First-principles data

DFT-PBEsol run on CoPdNi, (11-20)-oriented slab, about 8 Å thick, with Fe for the outermost Pd finished: work function Φ = 4.29 eV
PBE+D3 run on ordered Ge0.5Si0.5O2(001) surface in P2_1/c, 7.0 Å film finished: electron affinity χ = 4.30 eV
DFT (LDA) run on LaNiSi(110) surface in I4_1md, 7.3 Å film finished: mean distance to the closest neighbouring atom = 2.447 Å, height difference between the highest and lowest nuclei in the film = 5.583 Å, shortest interatomic contact = 2.213 Å
DFT-PBEsol run on YSc2Al3N6 in C2/m, neutral Y on the Sc site (YSc), 36-atom cell finished: mean outward relaxation of the nearest neighbours around the defect = 0.075 Å, maximum change in position of a host atom = 0.185 Å
PET-MAD-S 1.6 (machine-learned potential) run on NbTe4 in P4/mcc finished: highest Γ-point phonon frequency of the simulation cell = 204.0 cm^-1
SevenNet-l3i5 (machine-learned potential) run on WTaS4 in P-6m2, Cl-on-S substitution (ClS) (next to 3 W), 1 in 16 (remark: doubtful: it includes the strain energy of another functional's geometry) finished: substitutional energy = 0.61 eV
DFT-r2SCAN run on manganese bismuthide(10-10) surface in P6_3/mmc, 3.7 Å film (remark: doubtful) finished: spin polarization ratio near the Fermi energy = -51.09 %
SCAN run on TaMoPt4Si6 in Pm, As substituting for Si (site 3 of 6), 1 in 12 (remark: doubtful: it includes the strain energy of another functional's geometry) finished: substitutional energy = 0.90 eV
MACE-MPA-0 (machine-learned potential) run on δ-WN in P-6m2 finished: mean atomic volume = 9.8 Å³ per atom; vs lab value: volume 10.23 Å³/atom (diffraction)
MACE-MPA-0+D3(BJ) (machine-learned potential) run on AlIn5N6 in P31m finished: mean atomic volume = 14.7 Å³ per atom
MACE-MPA-0 (machine-learned potential) run on Y3As2P in Immm finished: formation enthalpy = -1.58 eV per atom
DFT (LDA) run on CdPb3O4 in P4mm finished: theoretical bandgap energy = 1.30 eV
DFT-r2SCAN run on ordered Sc0.75Al0.25N(100) surface in I4/mmm, 4.4 Å film finished: ionisation energy = 3.56 eV
DFT (LDA) run on strontium(001) surface in Im-3m, 11.7 Å film finished: work function Φ = 2.63 eV; vs lab value: Sr (phase not stated): work function 2.59 eV (polycrystal, not well substantiated, thermionic)
DFT-PBEsol run on MnHgSSe(11-20) surface in P3m1, 6.2 Å film finished: mean distance to the closest neighbouring atom = 2.387 Å, height difference between the highest and lowest nuclei in the film = 4.379 Å, shortest interatomic contact = 2.289 Å
PBE+D3 run on LiCuS(101) surface in P4_2/mmc, 6.4 Å film finished: electron affinity χ = 2.33 eV
SCAN run on CuPt-ordered GaP0.5As0.5(11-20) surface, 5.9 Å film finished: ionisation energy = 5.40 eV
DFT-PBEsol run on IrPt, (010)-oriented slab, about 8 Å thick, with Ni for the outermost Ir finished: mean distance to the closest neighbouring atom = 2.554 Å, separation of the outermost nuclei along the surface normal = 5.617 Å, nearest-neighbor distance between a substituted site and the rest of the film = 2.526 Å
DFT-PBEsol run on manganese(II) pyrovanadate in C2/m finished: largest local spin magnetic moment μ_spin = 3.680 μ_B; vs lab value: Mn2V2O7 (alpha, triclinic, P-1): ordered moment 5.19 μB (single crystal, for Mn, 4 K, single-crystal neutron diffraction refinement)
DFT-PBE run on GaAl2PAs2 in Imm2, (010) surface, 12.0 Å film finished: theoretical bandgap energy = 1.12 eV
DFT-PBEsol run on Sn2Ge2Hf3SiO16 in Pmm2 finished: D_calc = 7.495 g cm⁻³, mean distance to the closest neighbouring atom = 1.920 Å, lattice parameter a = 6.549 Å, unit-cell parameter b = 6.593 Å, c lattice constant = 6.168 Å, mean bond length at the Si site for 6-fold coordination = 1.863 Å
DFT-r2SCAN run on InAlGaSbAs2 in C2 finished: formation enthalpy = -0.37 eV per atom
DFT-r2SCAN run on BZO in I4/mcm finished: theoretical widest gap in the density of states around EF = 3.739 eV, theoretical E_gap (HOMO-LUMO) = 3.739 eV; vs lab value: BaZrO3 (Pm-3m): optical gap 4.76 eV (assuming an indirect gap, at an unstated temperature, from a Tauc plot of transmission, on a single crystal)
DFT-r2SCAN run on Ag4Zn2Si2S5O3 in P1 finished: electron band mass = 0.29 mₑ
DFT-PBE run on SrMg in Cmmm finished: mean atomic volume = 36.7 Å³ per atom
DFT-PBEsol run on molybdenum mononitride in P6_3/mmc finished: mean atomic volume = 9.8 Å³ per atom; vs lab value: MoN (P63mc): volume 10.01 Å³/atom (diffraction)
DFT-r2SCAN run on lead sulphide(11-20) surface in P6_3mc, 4.1 Å film finished: electron affinity χ = 2.91 eV; vs lab value: PbS (Fm-3m): electron affinity 4.6 eV (300 K)
DFT-PBE run on wurtzite AlP in P63mc, Te substituting for P, 6.25% Te finished: theoretical widest gap in the density of states around EF = 1.942 eV, theoretical E_gap (HOMO-LUMO) = 0.000 eV; vs lab value: undoped AlP (F-43m): band gap 2.45 eV (300 K, indirect absorption edge)
DFT-PBEsol run on ringwoodite (dimagnesium silicate), Ga-on-Si substitution (GaSi), 25% Ga finished: lattice parameter a = 8.156 Å, average distance from the dopant site to its 4 nearest neighbors = 1.856 Å, ΔV/V (per-atom volumes) = 2.950 %
DFT-r2SCAN run on MgTe in Fm-3m, (110) surface, 8.4 Å film finished: ionisation energy = 5.07 eV
vdW-DF2 run on B2CTe in P3m1, 2D sheet, 1 layer (remark: doubtful) finished: work function Φ = 2.75 eV
MACE-MPA-0 (machine-learned potential) run on ScGa2AlO6 in R3 finished: Debye temperature (elastic) = 637.1 K